Compound, Symmetry, Functional, Result, measured
K2SnSi3O9, R3, DFT-r2SCAN, volume 14.8 Å³ per atom, K2SnSi3O9 (P63/m): volume = 13.75 Å³/atom (diffraction)
ZnNiFeF6, P42nm, r²SCAN+U, mean Bader basin volume (Zn) 8.6 Å³; mean Bader basin volume (Ni) 8.9 Å³; mean Bader basin volume (Fe) 9.7 Å³; mean Bader basin volume (F) 12.9 Å³, -
Ti3Nb, I4/mmm, DFT-r2SCAN, mean Bader charge (Ti) 0.49 e; mean Bader charge (Nb) -1.47 e, -
Ca3Zn11, Immm, DFT-r2SCAN, reflectance (450 nm) 66 %; reflectance (550 nm) 67 %; reflectance (633 nm) 71 %; reflectance (650 nm) 72 %, -
TiNi6Cu, P4/mmm, DFT-r2SCAN, nearest neighbours (Ni–Cu) 2.48 Å; nearest neighbours (Ni–Ni) 2.48 Å; nearest neighbours (Ti–Ni) 2.51 Å, -
C6H10Cu4I4N8S2, P-1, DFT-HSE06, calculated least direct gap 3.09 eV; calculated band gap with spin-orbit coupling 2.99 eV; calculated least direct gap with spin-orbit coupling 3.00 eV, -
SrMg5Zn2, Immm, DFT-r2SCAN, interband ε2 (3 eV) 7.1; interband ε2 (5 eV) 1.5, -
La2Co2O7, I-4, r²SCAN+U, nearest neighbours (Co–O) 1.79 Å; nearest neighbours (La–O) 2.25 Å, -